Simulation summary

monoclinic potassium germyl (KGeH₃) [P2₁/m, monoclinic], tin dopant on a germanium site (Sn_Ge), 1 in every 6 substituted by r²SCAN+rVV10 (remark: doubtful: it includes the strain energy of another functional's geometry) → substitutional energy 0.35 eV
Na2CdSTe [P3m1], (11-20) surface, 4.6 Å film by DFT-PBEsol → surface energy per unit area 0.30 J/m2
monoclinic SrSc₂Te₄ [P2₁/m, monoclinic], neutral vacant strontium site (Va_Sr), 28-atom supercell, referenced to the pure elements by DFT-HSE06 (remark: doubtful: it includes the strain energy of another functional's geometry) → defect formation enthalpy ΔHf 4.67 eV
tetragonal hafnium germanate (HfGeO₄) [P4/nbm, tetragonal] by DFT-PBEsol → Δn (ne − no) 0.023
HfRe3S4Te4 [R3m], neutral S vacancy (next to 1 Hf and 2 Re), 24-atom cell, from the pure elements by optB88-vdW (remark: doubtful: it includes the strain energy of another functional's geometry) → defect formation enthalpy ΔHf 3.71 eV
(110)-oriented cubic RuPdAs surface [F4̄3m, cubic], 6.1-Å-thick slab by DFT-PBEsol → work function 4.89 eV
Sc₂AsSe, film, in (112̄0) orientation,, roughly 10 Å in thickness, a {110} face of the cubic parent, outermost scandium substituted with lutetium by DFT-r2SCAN → calculated band gap 0.00 eV
(010)-oriented orthorhombic InAlBSb₃ surface [Imm2, orthorhombic], 4.2-Å-thick slab by DFT-HSE06 → EA 3.71 eV
(112̄0)-oriented trigonal Ta₂Nb₂CN₃ surface [P3̄m1, trigonal], 4.6-Å-thick slab by DFT-r2SCAN → density of states within about 0.2 eV of the Fermi energy 0.470 states/eV per atom
(112̄0)-oriented hexagonal HfZrAsP surface [P6̄m2, hexagonal], 7.4-Å-thick slab by DFT-r2SCAN → density of states within about 0.2 eV of the Fermi energy 0.588 states/eV per atom
tetragonal In₃S₄ [I4₁/amd, tetragonal], lead dopant on an indium site (Pb_In) (6-fold site), 1 in every 12 substituted by PET-OMat-S (machine-learned potential) → substitutional energy 0.01 eV
scheelite-type calcium tungstate, manganese dopant on a calcium site (Mn_Ca), 12.5% Mn doping by DFT-PBEsol → net spin magnetic moment per cell 5 Bohr magnetons, maximum spin magnetic moment on a single atom 4.422 Bohr magnetons
cubic Mn₁₅RuN₁₆ [Im3̄m, cubic] by DFT-PBEsol (remark: not the ground state) → density of states within about 0.4 eV of the Fermi energy 0.645 states/eV per atom, degree of spin polarisation around EF -17.35 %, maximum spin magnetic moment on a single atom 2.490 Bohr magnetons
triclinic Sc₆P₃As₂Sb [P1̄, triclinic], hafnium dopant on a scandium site (Hf_Sc) (next to 2 As, 3 P and 1 Sb), 1 in every 18 substituted by DFT-r2SCAN → substitutional energy 0.44 eV
tetragonal TiPtPd₂ [P4/mmm, tetragonal] by DFT-HSE06 (remark: doubtful: the average over energy may be far from the value at the Fermi level itself, and can even change the other way) → density of states within about 0.4 eV of the Fermi energy 0.368 states/eV per atom
Ni3Cu3S8 [R-3m], Au substituting for Cu (6-fold site), 1 in 6 by optPBE-vdW (remark: doubtful: it includes the strain energy of another functional's geometry) → substitutional energy 0.69 eV
cubic VZn₇ [Fm3̄m, cubic], chromium dopant on a vanadium site (Cr_V), 1 in every 4 substituted by DFT-r2SCAN (remark: doubtful: the cells may be in different spin or electronic states, so their differences needn't come from the stated change) → ΔV/V (per-atom volumes) 1.826 %
(001)-oriented monoclinic Pt₂Cu₅ surface [C2/c, monoclinic], 10.2-Å-thick slab by DFT-PBEsol → calculated band gap 0.00 eV
davemaoite (calcium metasilicate) [Pm3̄m, cubic], platinum dopant on a silicon site (Pt_Si), 1 in every 8 substituted by DFT-r2SCAN → lattice parameter a 3.619 Å, mean dopant–neighbour distance over the 6 closest atoms 1.930 Å, ΔV/V (per-atom volumes) 4.136 %
Y3Co7Ni2 [C2/m], neutral Y-on-Ni antisite, 36-atom cell by EV93 → density of states within about 0.4 eV of the Fermi energy 1.062 states/eV per atom, degree of spin polarisation around EF -55.53 %, net spin magnetic moment per cell 23.3 Bohr magnetons, maximum spin magnetic moment on a single atom 1.414 Bohr magnetons
(001)-oriented orthorhombic LaPdGe₂ surface [Cmcm, orthorhombic], 6.6-Å-thick slab by DFT-PBEsol → density of states within about 0.2 eV of the Fermi energy 0.852 states/eV per atom
hexagonal zirconium diselenide (ZrSe₂) [P6₃mc, hexagonal], 2D slab, 3 layers thick by r²SCAN+rVV10 → calculated minimum direct band gap 1.316 eV [experiment: bulk ZrSe2 (P-3m1): smallest direct gap = 1.61 eV]
Pb4Cd2Te3Se3 [C2] by PET-MAD-S 1.6 (machine-learned potential) (remark: doubtful: the cell and its end members may not have kept one structure) → ΔE_mix vs. Immm Pb₂CdSe₃ and Immm Pb₂CdTe₃ 12.58 meV/atom
(100)-oriented tetragonal SrNi₂Ga₂ surface [P4/nmm, tetragonal], 6.3-Å-thick slab by DFT-PBEsol → density of states within about 0.2 eV of the Fermi energy 0.509 states/eV per atom